Task: estimate the DFT (PBEsol) result for RuCoNi₂Si₈ in P4mm, #99 (-4.5% biaxial strain in (100), no Poisson relaxation).
Answer: mean nearest-neighbour distance 2.243 angstrom, distance from cobalt to the closest atom in its first coordination shell 2.194 angstrom and longest Co bond length in the first coordination shell 2.276 angstrom

Task: estimate the DFT (PBEsol) result for Sc3In2N5 in R-3m (+1.6% biaxial strain in the (0001) plane) (remark: doubtful: the differences between the cells may be largely numerical noise or rounding).
Answer: harmonic average of the effective mass of holes over crystal directions 0.399 m_0

Task: estimate the r2SCAN meta-GGA result for Cd₂SSe in R3m, #160.
Answer: Voigt–Reuss–Hill shear modulus 16.26 GPa, E_VRH 44.48 GPa, single-crystal elastic constant C11 83.22 GPa, single-crystal elastic constant C12 44.80 GPa and single-crystal elastic constant C13 39.99 GPa

Q: What does r²SCAN+rVV10 give for CdB₄Sn in Pmmm, #47?
A: The computed band gap is 0.00 eV.

Task: estimate the r2SCAN meta-GGA result for HfTi₂W₃N₆ in P3m1, #156 (biaxially strained by +2% in the (0001) plane).
Answer: lattice strain Δd/d0 of the (0001) planes -1.138 %

Q: What does optB88-vdW give for strontium zirconium trioxide in Pm-3m, #221 (with the lattice vectors of SrTiO₃)?
A: The computed Eg^dir is 3.636 eV.

Q: What does PBE+U give for GdFe₆Ga₂Al₄ in Immm, #71?
A: The maximum local spin moment is 7.000 μB.

Task: estimate the HSE06 hybrid DFT result for Y₂GaAlN₄ in Imma, #74 (Imma ordering, 46% unlike pairs).
Answer: computed band gap 1.84 eV

Task: estimate the DFT (PBE) result for metallic silver.
Answer: density of electronic states g(E) within roughly 0.2 eV on either side of the Fermi level 0.275 states/eV per atom and mean Fermi velocity ⟨vF⟩ 13.90 10⁵ m/s

Q: What does DFT (PBE) give for KScTi₂O₆ in Amm2, #38?
A: The me* is 5.15 m_0.

Q: What does DFT (PBEsol) give for W₃MoO₁₂ in P4, #75 (biaxially strained by -3.6% in the (100) plane)?
A: The average volume per atom is 12.7 Å³/atom.

Q: What does DFT (PBE) give for Fe₆ZnGe in P2/m, #10?
A: The net magnetization is 1.73 μB/atom.

Task: estimate the PET-OMAD-S (machine-learned potential) result for Si₇Ge₃Sn₄ in R3m, #160 (biaxially strained by +1% in the (10-10) plane).
Answer: average volume per atom 24.5 Å³/atom

Task: estimate the r2SCAN meta-GGA result for HgZnSe2 in P3m1 (+1.6% biaxial strain in the (10-10) plane).
Answer: c lattice constant 7.041 angstrom, calculated density 6.656 g/cc, mean nearest-neighbour distance 2.524 angstrom, distance from selenium to the closest atom in its first coordination shell 2.465 angstrom, longest Se bond length in the first coordination shell 2.664 angstrom and lattice strain Δd/d0 of the (10-10) planes -1.589 %

Task: estimate the r2SCAN meta-GGA result for RuSi₂ in Fm-3m, #225.
Answer: total DOS at the Fermi energy 0.792 states/eV per atom

Q: What does PBE0@PBE give for a nanosheet of InGaSeTe (biaxial strain ε∥ = +2.4%) (remark: doubtful)?
A: The ionisation energy is 5.92 eV.

Q: What does DFT (PBE) give for MgPb in P4/mmm (+1.2% biaxial strain in the (001) plane)?
A: The lattice strain Δd/d0 of the (001) planes is -0.897 %.

Q: What does DFT (PBE) give for Li₂TaNbO₆ in R3, #146?
A: The a-axis lattice constant is 5.250 angstrom, the c lattice constant is 14.47 angstrom, the calculated density is 5.534 g/cc and the mean nearest-neighbour distance is 1.959 angstrom.

Task: estimate the LAK result for MoCrB₂ in I4₁md, #109.
Answer: computed band gap 0.00 eV

Q: What does SevenNet-l3i5 (machine-learned potential) give for Ti₂YScO₆ in P3m1, #156 (remark: without LO-TO splitting)?
A: The ω_max(Γ) is 525 cm⁻¹.

Task: estimate the HSE06 hybrid DFT result for HfZr2O6 in P-3m1.
Answer: computed band gap 5.06 eV

Q: What does MACE-MPA-0 (machine-learned potential) give for antiperovskite Sc₃BPb?
A: The average volume per atom is 20.6 Å³/atom.
In the lab, Sc3BPb (Pm-3m) shows a volume of 19.75 Å³/atom (diffraction).

Q: What does DFT-LDA give for Hf₂TiNb₃N₆ in P3m1, #156 (under uniaxial strain of +1.5% in the [11-20] direction)?
A: The a-axis lattice constant is 3.092 angstrom, the c lattice constant is 15.03 angstrom, the calculated density is 10.14 g/cc, the mean nearest-neighbour distance is 2.168 angstrom, the distance from niobium to the closest atom in its first coordination shell is 2.180 angstrom and the longest Nb bond length in the first coordination shell is 2.223 angstrom.

Task: estimate the DFT (PBEsol) result for perovskite yttrium orthochromite (biaxially strained by +1% in the (100) plane) (remark: not the ground state).
Answer: net magnetization 0.60 μB/atom